{"formula": "TbRh₃B₂", "sg": "P6/mmm", "xc": "GGA-PBE", "density ρ [g/cm³]": 10.18, "energy relative to competing phases [meV per atom]": -4, "Fermi-level density of states [per eV per atom]": 0.37}
{"formula": "Gd₂UO₅", "sg": "R3̄m", "xc": "r²SCAN", "net magnetization [μB per atom]": 0.00}
{"formula": "CoB", "sg": "R3̄m", "xc": "r²SCAN", "mean atomic volume [Å³ per atom]": 8.3, "experiment": "CoB (Pnma): volume = 7.86 Å³/atom (diffraction)"}
{"formula": "LiPO₃", "sg": "Aem2", "xc": "r²SCAN", "density ρ [g/cm³]": 2.40, "energy relative to competing phases [meV per atom]": 15, "cohesive energy (E_coh) [eV/atom]": 5.14, "experiment": "LiPO3 (phase not stated): density = 2.461 g/cm³"}
{"formula": "FeCo₃B", "sg": "Cmcm", "xc": "GGA-PBE", "net magnetization [μB per atom]": 1.19}
{"formula": "ZnWO₄", "sg": "Fd3̄m", "xc": "HSE", "calculated E_gap [eV]": 6.26}
{"formula": "NaTiO(AsO₄)", "sg": "Cmme", "xc": "r²SCAN", "E_form [eV/atom]": -2.25}
{"formula": "Y₅U₂O₁₂", "sg": "P1", "xc": "r2SCAN+U", "density ρ [g/cm³]": 6.81, "energy relative to competing phases [meV per atom]": -27}
{"formula": "CrSe", "sg": "P4/nmm", "xc": "LDA", "mean atomic volume [Å³ per atom]": 17.5, "experiment": "CrSe (P63/mmc): volume = 17.69 Å³/atom (diffraction)"}
{"formula": "Eu₂TiN₃H", "sg": "Immm", "xc": "r²SCAN", "calculated E_gap [eV]": 0.00}
{"formula": "LaNiZn₄Ge₂", "sg": "P4/mmm", "xc": "r²SCAN", "compression modulus [GPa]": 89}
{"formula": "Co8PdPt", "sg": "P4/m", "xc": "r²SCAN", "calculated E_gap [eV]": 0.00}
{"formula": "TlLuF₆", "sg": "P6̄m2", "xc": "r2SCAN+rVV10", "calculated minimum direct energy gap [eV]": 2.55}
{"formula": "ScWN₃", "sg": "R3c", "xc": "r²SCAN", "mean atomic volume [Å³ per atom]": 11.6}
{"formula": "Zr5S9F2", "sg": "C2/m", "xc": "r²SCAN", "E_form [eV/atom]": -2.06}
{"formula": "TiOF", "sg": "P4/mmm", "xc": "r²SCAN", "remark": "the magnetic order is undecided", "maximum local magnetic moment [μ_B]": 0.22, "saturation magnetization [T]": 0.00, "magnitude of the spin polarization at the Fermi level [%]": 0.0, "energy of the lowest non-ferromagnetic order relative to the ferromagnetic state [meV per magnetic atom]": -2}